CaTe2O5 (P21/c): theory against experiment

Volume. Calculations give 16.15 Å³/atom with HSE06+D3, 19.74 Å³/atom with BLYP, 15.7 Å³/atom with LDA, 16.74 Å³/atom with GGA-PBEsol, 16.64 Å³/atom with revPBE+D3, 19.71 Å³/atom with revPBE, 18.16 Å³/atom with GGA-PBE, 17.02 Å³/atom with r2SCANh, 16.81 Å³/atom with PBE+D3, 17.47 Å³/atom with PBE0, 16.52 Å³/atom with r2SCAN+rVV10, 17.09 Å³/atom with r²SCAN, 16.69 Å³/atom with r2SCAN+D4 and 17.49 Å³/atom with HSE. Experiment gives 16.87 Å³/atom (293 K, diffraction).